Simulation summary

compound  space group  method  average volume per atom [A^3/atom]  expt.
tetragonal Ba2S3  I41md  r²SCAN  29.2  -
TbMnO3  Pnma  r²SCAN  11.3  volume = 11.43 Å³/atom (diffraction)
Li4IrO5  I4/m  r²SCAN  8.6  -
trigonal RbPSe3  P3121  r2SCAN+rVV10  29.8  volume = 29.22 Å³/atom (100 K, diffraction)